Computed values

DFT (LDA) run on VWSiGe3 (Cm) finished: calculated E_gap = 0.00 eV
DFT-HSE06 run on ordered Mg0.5Cd0.25Zn0.25S (R3m) finished: calculated E_gap = 3.04 eV
DFT-HSE06 run on CdRh2Al (Fm-3m) finished: calculated E_gap = 0.00 eV
DFT (LDA) run on Cu2SiS3 (Cmc21) finished: calculated E_gap = 1.24 eV [experiment: Cu2SiS3 (Cc): band gap 2.56 eV (powder)]